Hf$_2$TaC$_3$ (Immm) was studied in PET-OMat-S (machine-learned potential), where its volume equals 12 Å³ per atom. Within DFT-LDA, a sheet of vanadium(IV) sulfide (R-3m) (3-layer stack) is found to have a cleavage energy E$_{cl}$ of 0.4 J m-2. Si2N2O (Cmc21) was studied in PBE+D3, where its calculated minimum vertical band gap equals 5.068 eV. Within PET-OMat-S+D3(BJ) (machine-learned potential), InTe (P63/mmc) is found to have a formation energy per atom of -0.3 eV per atom. In the lab, InTe (I4/mcm) shows a formation enthalpy of -71.2 kJ/mol (298.15 K, direct synthesis in a calorimetric bomb). Within LAK, KSbO$_2$ (001) (C2/c) (film thickness 4.6 Å) is found to have an ionization potential (IP) of 4.7 eV. B19 MoPt was studied in GGA-PBEsol, where its mean density of states in a window of roughly ±0.2 eV centred on E$_F$ equals 0.755 states/eV per atom and its mean Fermi velocity ⟨v$_F$⟩ equals 3.632 10⁵ m/s. Within r²SCAN, substitutional silicon on the gallium site (Si$_{Ga}$) (site 1 of 3) in ordered CuIn$_{0.25}$Ga$_{0.75}$O$_2$ (P2/m) (sublattice concentration 1/6) is found to have a substitutional energy of 0.3 eV. The (11-20) surface of GaAl3As3Bi (R3m) (8.3 Å film) was studied in GGA-PBEsol, where its EA equals 4.2 eV. Within RPBE, the (010) surface of Ti2NbN3 (Immm) (8.6 Å film) is found to have a calculated E$_{gap}$ of 0.0 eV. Within revPBE, chalcopyrite CuTlSe$_2$ (110) (film thickness 6.2 Å) is found to have an EA of 4.5 eV. Within GGA-PBE, substitutional tungsten on the vanadium site (W$_{V}$) in Ti$_3$V$_2$Ge$_3$ (P6$_3$/mcm) (sublattice concentration 1/8) is found to have a substitutional energy of 0.8 eV. Within WC, body-centered cubic gold (111) (film thickness 17.8 Å) is found to have a mean density of states in a window of roughly ±0.2 eV centred on E$_F$ of 0.306 states/eV per atom. dicalcium cuprate (Immm) was studied in DFT-LDA, where its mean density of states in a window of roughly ±0.2 eV centred on E$_F$ equals 0.113 states/eV per atom. Ti$_4$CS (100) (I-4m2) (film thickness 4.5 Å) was studied in GGA-PBE, where its average nearest-neighbor distance ⟨d$_{NN}$⟩ equals 2.156 angstrom, its film thickness measured between the outermost atomic centers equals 3.514 angstrom and its minimum nearest-neighbour distance equals 2.055 angstrom. Within DFT-LDA, a sheet of iridium tribromide (C2/m) (2-layer stack) is found to have a calculated E$_{gap}$ of 1.5 eV. The neutral potassium vacancy (V$_{K}$) (next to 4 Br and 2 I) in ordered Cs$_{0.25}$K$_{0.5}$Rb$_{0.25}$I$_{0.5}$Br$_{0.5}$ (I-4m2) (supercell size: 32 atoms, reference: pure elements) was studied in MACE-MPA-0+D3(BJ) (machine-learned potential), where its formation enthalpy equals 2.9 eV. CoNi3Si8 (Pm-3m) was studied in MS2, where its mean density of states in a window of roughly ±0.4 eV centred on E$_F$ equals 0.173 states/eV per atom. Within DFT-LDA, neutral aluminum on the cobalt site (Al$_{Co}$) in CoAl$_2$ (P-3m1) (27 atoms/cell) is found to have a mean density of states in a window of roughly ±0.4 eV centred on E$_F$ of 0.639 states/eV per atom, a total magnetization of the cell of 0.001 μB and a maximum local spin moment of 0.002 μB. Within GGA-PBEsol, In3GaAl2N6 (Cm) is found to have a volume of 13 Å³ per atom. Within GGA-PBEsol, substitutional nitrogen on the oxygen site (N$_{O}$) (next to 2 Nb) in Pb$_2$FeNbO$_6$ (Pmm2) (16.7% N-doped) (remark: not the ground state; doubtful) is found to have a c lattice constant of 4.108 angstrom. Within DFT-LDA, CoMnAs$_2$ (100) (Pmn2$_1$) (film thickness 5.2 Å) is found to have a magnetic moment of 0.8 μB per atom. Within DFT-LDA, Ni$_2$MnGa (100) (I4/mmm) (film thickness 3.7 Å) is found to have a mean density of states in a window of roughly ±0.2 eV centred on E$_F$ of 0.578 states/eV per atom, a spin polarization near the Fermi level of -5.87 % and a maximum local spin moment of 4.203 μB. Within r2SCAN+D3(BJ), a sheet of ordered InSe$_{0.5}$S$_{0.5}$ (R3m) (1 monolayer) (remark: doubtful: it includes the strain energy of another functional's geometry) is found to have a formation energy per atom of -0.7 eV per atom. Within PBE+D3(BJ), ordered W$_{0.75}$Mo$_{0.25}$S$_{1.5}$Se$_{0.5}$ (Cm) is found to have a conduction-band effective mass of 0.56 m_e. Within GGA-PBEsol, the neutral titanium vacancy (V$_{Ti}$) in TiMo$_3$N$_4$ (P6$_3$/mmc) (32 atoms/cell) is found to have a mean density of states in a window of roughly ±0.4 eV centred on E$_F$ of 0.435 states/eV per atom. Within GGA-PBE, the (111) surface of L12 ScIr3 (Pm-3m) (9.0 Å film) (remark: doubtful: it includes the strain energy of another functional's geometry) is found to have a γ$_{surf}$ of 2.2 J m-2. The neutral phosphorus vacancy (V$_{P}$) (site 3 of 4) in In$_6$AlP$_7$ (I-4m2) (supercell size: 28 atoms, reference: pure elements) was studied in MACE-MPA-0+D3(BJ) (machine-learned potential), where its formation enthalpy equals 2.6 eV. zirconium disulphide (P2$_1$/c) was studied in GFN1-xTB (tight binding), where its calculated largest eigenvalue gap in the neighborhood of the Fermi level equals 0.757 eV and its calculated ε(lowest unoccupied) − ε(highest occupied) equals 0.757 eV. In experiments on ZrS2 (1T, P-3m1), the band gap is 1.7 eV. Within MACE-MPA-0 (machine-learned potential), Ti3GeO8 (Imm2) is found to have a volume of 12 Å³ per atom. ordered Cd$_{0.75}$Hg$_{0.25}$S$_{0.5}$Se$_{0.5}$ (Cm) was studied in Stillinger-Weber (force field), where its wavenumber of the lowest-lying optical phonon at the Brillouin zone centre (negative if imaginary) equals 64.64 cm⁻¹. Within PET-OMat-S (machine-learned potential), Na4AgCl5 (Immm) is found to have a formation energy per atom of -1.7 eV per atom. Within WC, indium monobromide (Cmcm) is found to have a calculated E$_{gap}$ of 1.0 eV. When it is measured, the band gap is 2.13 eV (single crystal, 2 K, wavelength-modulated absorption).